Computed values

orthorhombic Si4Ti3V in No. 47 by PBEsol → D_calc 4.630 g/cc, mean nearest-neighbour distance 2.557 Å, unit-cell parameter a 3.502 Å, b lattice parameter 4.177 Å, cell length c 7.525 Å, mean distance between the vanadium site and the 12 closest atoms 2.686 Å
FePdSi4 in R-3m, -0.75% biaxial strain in the (0001) plane by PBEsol → V/N 14.0 Å³ per atom
rock-salt ZnO in Fm-3m by GW (G0W0@LDA) → computed smallest valence-to-conduction band gap at the same k-point 3.336 eV; vs lab value: ZnO (wurtzite, P63mc): band gap = 3.35 eV (300 K, direct)
rhombohedral tin(IV) oxide in No. 155 by PBE (remark: without LO-TO splitting) → highest phonon wavenumber at q = 0 (without LO–TO splitting) 811 1/cm; vs lab value: SnO2 (rutile (cassiterite), P42/mnm): highest zone-centre phonon = 773 cm⁻¹ (Raman)